At the MACE-MPA-0 (machine-learned potential) level, CoMn2SnO6 [R3] (remark: without LO-TO splitting) shows a highest optical phonon frequency at Γ of 548 cm-1. According to MACE-MPA-0 (machine-learned potential), La2GaScO6 [P4/mmm] (remark: without LO-TO splitting) has a highest optical phonon frequency at Γ of 711 cm-1. According to PBE+rVV10L, a 2D sheet of SnSSe (remark: without LO-TO splitting) has a highest optical phonon frequency at Γ of 324 cm-1. At the rVV10 level, BaSnBr4 [P4/nmm] (remark: without LO-TO splitting) shows a highest optical phonon frequency at Γ of 178 cm-1. At the r²SCAN level, ordered ZnTe0.25Se0.75 [P-43m] (remark: without LO-TO splitting) shows a highest optical phonon frequency at Γ of 201 cm-1. According to PET-OMat-S (machine-learned potential), Cs3KAg2As2 [Pm] (remark: without LO-TO splitting) has a highest optical phonon frequency at Γ of 200 cm-1. In the lab, S (orthorhombic (rhombic), Fddd) shows a highest zone-centre phonon of 477 cm⁻¹ (100 K, Raman-active Ag internal mode, Raman scattering). At the RPBE level, S (sulphur) [P3121] (remark: doubtful: it relaxed to a cell whose proportions differ from the given one's by over 8%; without LO-TO splitting) shows a highest optical phonon frequency at Γ of 478 cm-1. According to GGA-PBEsol, PdAu [R-3m] (remark: without LO-TO splitting) has a highest optical phonon frequency at Γ of 200 cm-1. According to MACE-MPA-0 (machine-learned potential), GeSi2 [C2/m] (remark: without LO-TO splitting) has a highest optical phonon frequency at Γ of 413 cm-1. According to PET-OMAD-S (machine-learned potential), Nb2WMo2 [R-3m] (remark: without LO-TO splitting) has a highest optical phonon frequency at Γ of 237 cm-1. Measurements on unstrained PbO2 (P42/mnm) find a highest zone-centre phonon of 653 cm⁻¹ (Raman). At the GGA-PBE level, β-lead(IV) oxide [P42/mnm] (+1.6% axial strain along [110] at fixed cross-section) (remark: without LO-TO splitting) shows a highest optical phonon frequency at Γ of 567 cm-1. According to DFT-LDA, Ta3Mo [P4/mmm] (remark: without LO-TO splitting) has a highest optical phonon frequency at Γ of 206 cm-1.